Simulation summary

According to r²SCAN+rVV10, Cu2SiS3 (Cmc21) (+1% uniaxial strain along [100]) has a calculated Eg of 1.54 eV. When unstrained Cu2SiS3 (Cc) is measured, the band gap is 2.56 eV (powder).